Computed values

Formula, Space group, Case, Theory, Result, observed
Ca₂MnNiO₆, P4/mmm, -, DFT (PBEsol), "calculated density 4.731 g/cm3; average nearest-neighbor distance 1.984 Å; lattice parameter a 3.731 Å; unit-cell parameter c 7.307 Å; ⟨dNN⟩ (Ni site, 6-fold coordination) 1.855 Å", -
PbSi5C6, P3m1, -, DFT (PBE), "calculated density 4.963 g/cm3; average nearest-neighbor distance 1.909 Å; lattice parameter a 3.197 Å; unit-cell parameter c 15.86 Å; ⟨dNN⟩ (Pb site, 4-fold coordination) 2.183 Å", -
CdIn₂GeO₄, P3̄m1, -, PBE+D3(BJ), "calculated density 6.463 g/cm3; average nearest-neighbor distance 2.059 Å; lattice parameter a 3.113 Å; unit-cell parameter c 14.65 Å; ⟨dNN⟩ (Ge site, 6-fold coordination) 2.020 Å", -
B2 NiMn, Pm3̄m, -, DFT (PBEsol), "calculated density 7.942 g/cm3; average nearest-neighbor distance 2.490 Å; lattice parameter a 2.875 Å; ⟨dNN⟩ (Mn site, 12-fold coordination) 2.618 Å", a = 2.98 Å (diffraction)
inverse perovskite Sr₃SnO, -, -1% uniaxial strain along [110], DFT (PBE), calculated density 4.781 g/cm3; average nearest-neighbor distance 2.791 Å; shortest bond length from Sr to its first coordination sphere 2.578 Å; maximum distance from Sr to its first-shell neighbors 2.598 Å; mean transverse normal strain 0.195 %, "unstrained Sr3SnO (perovskite type, Pm-3m): density = 4.78 g/cm³"
SnSi3O8, C2/m, -, DFT (PBEsol), calculated density 5.177 g/cm3; average nearest-neighbor distance 1.808 Å; lattice parameter a 8.577 Å; cell parameter along the b axis 5.681 Å; unit-cell parameter c 4.359 Å; β (conventional cell) 91.63 degrees, -
AgInSe2, I41/amd, -, DFT (PBEsol), calculated density 7.266 g/cm3; average nearest-neighbor distance 2.774 Å; lattice parameter a 5.548 Å; unit-cell parameter c 11.30 Å; closest interatomic contact involving silver 2.774 Å, "AgInSe2 (chalcopyrite, I-42d): density = 5.8 g/cm³"
chalcopyrite copper aluminum disulfide, -, -, DFT (PBE), "calculated density 3.419 g/cm3; average nearest-neighbor distance 2.291 Å; lattice parameter a 5.336 Å; unit-cell parameter c 10.55 Å; ⟨dNN⟩ (Al site, 4-fold coordination) 2.280 Å", "density = 3.45 g/cm³, a = 5.323 Å"